A V_{Ga}^{0} center (site 1 of 2) in InGa2AlO6 [R3, #146] (40-atom simulation cell) was studied in BLYP, where its cell spin magnetic moment equals 3 μ_B and its maximum spin magnetic moment on a single atom equals 0.407 μ_B. Si was studied in LDA, where its GH equals 65.30 GPa, its Young's modulus (Voigt–Reuss–Hill average) equals 159.9 GPa, its C11 equals 163.2 GPa, its C12 equals 63.46 GPa, its C44 equals 78.21 GPa and its ν (Hill average) equals 0.224. Experimentally, Si (Fd-3m) has a shear modulus of 66.2 GPa, a Young's modulus of 162 GPa, a C11 of 166 GPa (cubic, single crystal, 298 K), a C12 of 63.9 GPa (diamond, single crystal, pure), a C44 of 80 GPa (cubic) and a Poisson's ratio of 0.22 (diamond, single crystal). Within RPBE, TaWS2Se2 [P-6m2, #187] is found to have a DOS near EF (about ±0.4 eV) of 0.357 states/eV per atom. Within LDA, NbMoS3Se [Cm] is found to have a DOS near EF (about ±0.2 eV) of 0.477 states/eV per atom. An ultrathin sheet of Al2TeSe [R3m, #160] (2-layer-thick film) was studied in MACE-MPA-0+D3(BJ) (machine-learned potential), where its cleavage energy equals 0.25 J m-2. Within MACE-MPA-0+D3(BJ) (machine-learned potential), GaAl4Sb5 [R3m, #160] is found to have a formation energy of -0.09 eV/atom. A (110)-oriented surface of TiS2 [Pca21, #29] (slab thickness = 12.7 Å) was studied in GGA-PBE, where its surface energy per unit area equals 0.26 J m-2. Within GGA-PBEsol, Sn3SiC4 [P-43m] is found to have a volume per atom of 14.3 Å³ per atom. Within optB88-vdW, a (100)-oriented surface of NiSi [Pmmn, #59] (slab thickness = 17.7 Å) is found to have a DOS near EF (about ±0.2 eV) of 0.306 states/eV per atom. Within WC, a (100)-oriented surface of Pt2Si [I4/mmm, #139] (slab thickness = 6.0 Å) (remark: doubtful: it includes the strain energy of another functional's geometry) is found to have a surface energy per unit area of 1.87 J m-2. An ultrathin sheet of BiSbSe3 [R3m, #160] (2-layer-thick film) was studied in PBE+D3(BJ) (remark: doubtful), where its valence band maximum below the vacuum level equals 5.32 eV. Within LDA, an Al_{Si} center in wurtzite SiGe (1 of 18 replaced) is found to have a calculated largest eigenvalue gap in the neighborhood of the Fermi level of 0.264 eV and a calculated E_LUMO − E_HOMO of 0.000 eV. As measured, Si0.5Ge0.5 (alloy, amorphous) has an optical gap of 1.43 eV (film, hydrogenated a-Si,Ge:H, about 50 at.% Ge, magnetron sputtered, Tauc plot). Within GGA-PBE, a neutral N vacancy (site 1 of 6) in Hf3ZrNb2N6 [P3m1] (36-atom cell) is found to have a DOS near EF (about ±0.4 eV) of 0.345 states/eV per atom. Within GGA-PBE, NiPt [R-3m] is found to have a DOS near EF (about ±0.2 eV) of 1.460 states/eV per atom, a mean magnitude of the group velocity on the Fermi surface of 3.280 10⁵ m/s, a DOS spin polarization near EF of -67.42 % and a maximum spin magnetic moment on a single atom of 0.806 μ_B. In the lab, Ni0.5Pt0.5 (alloy, Fm-3m) shows an ordered moment of 0.28 μB (for Ni, magnetic diffuse neutron scattering). Within GGA-PBE, TiMo2IrO8 [P2/m, #10] is found to have a formation energy of -1.86 eV/atom. Within LDA, a (10-10)-oriented surface of wurtzite AlAs (slab thickness = 10.3 Å) is found to have a valence band maximum below the vacuum level of 5.53 eV. Experiment gives AlAs (F-43m) an ionisation energy of 6 eV. C substituting for N (site 5 of 8) in GeSi5N8 [Pm] (6.25% C) was studied in r²SCAN, where its cell spin magnetic moment equals 0.999 μ_B and its maximum spin magnetic moment on a single atom equals 0.386 μ_B. AlIn2Ga3P6 [Cm, #8] was studied in revPBE+D3(BJ), where its hole effective mass (harmonic mean over directions) equals 0.232 m_0 and its alloy formation enthalpy from the Cm parent compounds InGaP2 and AlGaP2 equals 13.81 meV atom⁻¹. Within GGA-PBEsol, the (010) surface of TiGeO4 [Cmmm] (12.9 Å film) is found to have a valence band maximum below the vacuum level of 7.79 eV. InGaAs2 [P3m1, #156] was studied in HSE06, where its calculated band gap Eg equals 0.46 eV. Experiment gives Ga0.5In0.5As (alloy, F-43m) a band gap of 0.75 eV. In2PAs [P3m1, #156] was studied in PBE0@PBE, where its calculated band gap Eg equals 1.40 eV. Within GGA-PBEsol, Ca4SbAsSe [P3m1, #156] is found to have a largest normal-mode wavenumber at the simulation cell's Brillouin-zone center of 231.5 cm⁻¹. A (010)-oriented surface of GeSiN2O [Cc, #9] (slab thickness = 11.3 Å) was studied in LDA (remark: doubtful: it includes the strain energy of another functional's geometry), where its surface energy per unit area equals 2.12 J m-2. Within GGA-PBEsol, a (11-20)-oriented surface of PdPtTe2 [P-3m1, #164] (slab thickness = 4.2 Å) is found to have a surface energy per unit area of 0.53 J m-2.